First-principles data

compound & symmetry & case & functional & remark & result & experimental value \\
\hline
PdF2 & Pa-3 & - & r2SCAN & - & lattice parameter a 5.290 Å & a = 5.32 Å (cubic, distorted fluorite type) \\
anatase titanium dioxide & I41/amd & Au_Ti, substituted fraction x = 1/10 & r2SCAN & - & lattice parameter a 3.822 Å; unit-cell parameter c 9.579 Å; average nearest-neighbor distance at the 6-coordinate dopant site 2.047 Å; ΔV_atom/V_atom 2.291 % & - \\
lanthanum pentaphosphide (LaP5) & P21/m & Ba_La, 25% Ba-doped & PBEsol & doubtful: this method may have relaxed the cell to another structure than the given one & lattice parameter a 4.738 Å; b-axis length 9.654 Å; unit-cell parameter c 5.676 Å; average nearest-neighbor distance at the 10-coordinate dopant site 3.212 Å; ΔV_atom/V_atom 3.414 % & - \\
C5 Sc8 & C2/m & - & r2SCAN & - & lattice parameter a 11.13 Å; b-axis length 6.609 Å; unit-cell parameter c 7.956 Å & - \\
A15 Ta3Au & - & Mn_Ta, substituted fraction x = 1/24 & r2SCAN & - & lattice parameter a 5.199 Å; average nearest-neighbor distance at the 14-coordinate dopant site 3.010 Å; ΔV_atom/V_atom -0.590 % & - \\
potassium peroxide (KO) & Cmce & - & HSE06 & - & lattice parameter a 6.729 Å; b-axis length 6.994 Å; unit-cell parameter c 6.494 Å; mass density 2.395 g/cm3; mean nearest-neighbour (NN) spacing 2.080 Å; minimum nearest-neighbour distance 1.483 Å & a = 6.736, b = 7.001, c = 6.479 Å (diffraction, on the paper's own axes), density 2.4 g/cm³ \\
zinc metasilicate (ZnSiO3) & Ibam & - & r2SCAN & - & lattice parameter a 9.358 Å; b-axis length 10.87 Å; unit-cell parameter c 5.475 Å & - \\
Hg4 Se1 Te4 Zn1 & I-4 & - & r2SCAN & - & lattice parameter a 10.11 Å; unit-cell parameter c 6.412 Å & - \\
Hf1 Ta4 Zr1 & F-43m & - & r2SCAN & - & lattice parameter a 7.833 Å & - \\
InNbO4 & P2/c & Ga substituting for In, 1 in 4 & r2SCAN & - & lattice parameter a 4.784 Å; b-axis length 5.757 Å; unit-cell parameter c 5.106 Å; average nearest-neighbor distance at the 6-coordinate dopant site 2.037 Å; ΔV_atom/V_atom -3.110 % & - \\
MnFeIrAl & R3m & Pt substituting for Fe, 1 in 8 & PBEsol & doubtful & lattice parameter a 4.138 Å; unit-cell parameter c 10.16 Å; average nearest-neighbor distance at the 8-coordinate dopant site 2.596 Å; ΔV_atom/V_atom 1.726 % & - \\
Al2 Ir1 O6 & P42/mnm & Hg_Al, substituted fraction x = 1/8 & r2SCAN & - & lattice parameter a 4.438 Å; unit-cell parameter c 8.975 Å; average nearest-neighbor distance at the 6-coordinate dopant site 2.132 Å; ΔV_atom/V_atom 3.826 % & - \\
S5 Sn3 Te3 Zr1 & P3m1 & As_S (site 1 of 5), substituted fraction x = 1/15 & r2SCAN+D3(BJ) & - & lattice parameter a 3.800 Å; unit-cell parameter c 25.33 Å; average nearest-neighbor distance at the 3-coordinate dopant site 2.672 Å; ΔV_atom/V_atom 0.363 % & - \\
Co4 Pd1 Pt3 & P4/mmm & Ga_Co (next to 4 Co, 4 Pd and 4 Pt), 6.25% Ga-doped & PBEsol & - & lattice parameter a 2.666 Å; unit-cell parameter c 14.61 Å; average nearest-neighbor distance at the 12-coordinate dopant site 2.649 Å; ΔV_atom/V_atom 0.715 % & - \\
Ge3 Sc5 & P63/mcm & Na_Ge, substituted fraction x = 1/12 & r2SCAN & - & lattice parameter a 7.995 Å; unit-cell parameter c 5.900 Å; average nearest-neighbor distance at the 11-coordinate dopant site 3.083 Å; ΔV_atom/V_atom 1.825 % & - \\
K4ZnP2 & R-3m & - & PBEsol & - & lattice parameter a 5.580 Å; unit-cell parameter c 25.93 Å; mass density 2.021 g/cm3; mean nearest-neighbour (NN) spacing 2.811 Å; average nearest-neighbor distance for phosphorus atoms 2.197 Å & a = 5.664, c = 26.101 Å (diffraction) \\
Ge2 Ni1 Pt1 & P21/m & Au_Pt, 25% Au-doped & r2SCAN & - & lattice parameter a 5.431 Å; b-axis length 3.642 Å; unit-cell parameter c 6.134 Å; average nearest-neighbor distance at the 10-coordinate dopant site 2.754 Å; ΔV_atom/V_atom 1.775 % & - \\
Pd3Te4 & C2/m & - & r2SCAN & - & lattice parameter a 13.21 Å; b-axis length 4.180 Å; unit-cell parameter c 7.009 Å & - \\
orthorhombic CoSe2 & Pnnm & Ni substituting for Co, 1 in 8 & r2SCAN & - & lattice parameter a 4.885 Å; b-axis length 5.808 Å; unit-cell parameter c 3.615 Å; average nearest-neighbor distance at the 6-coordinate dopant site 2.429 Å; ΔV_atom/V_atom 0.562 % & - \\
Cr1 Mo1 Nb6 & I4/mmm & Mn_Cr, substituted fraction x = 1/4 & r2SCAN & - & lattice parameter a 4.537 Å; unit-cell parameter c 13.07 Å; average nearest-neighbor distance at the 8-coordinate dopant site 2.740 Å; ΔV_atom/V_atom -0.187 % & - \\
Ag3 Mg3 Sn1 & P63/m & - & r2SCAN & - & lattice parameter a 8.104 Å; unit-cell parameter c 4.794 Å & - \\
Pt4 Sn1 & I4/m & - & r2SCAN & - & lattice parameter a 6.289 Å; unit-cell parameter c 4.087 Å; mass density 18.47 g/cm3; mean nearest-neighbour (NN) spacing 2.782 Å; minimum nearest-neighbour distance 2.775 Å & - \\
Ga1 Ni2 O4 & I41/amd & Fe_Ga, substituted fraction x = 1/4 & r2SCAN & - & lattice parameter a 5.803 Å; unit-cell parameter c 8.192 Å; average nearest-neighbor distance at the 4-coordinate dopant site 1.884 Å; ΔV_atom/V_atom 0.409 % & - \\
ScPt2Zn & P4/mmm & - & r2SCAN & - & lattice parameter a 3.325 Å; unit-cell parameter c 5.768 Å; mass density 13.04 g/cm3; mean nearest-neighbour (NN) spacing 2.741 Å; minimum nearest-neighbour distance 2.723 Å & - \\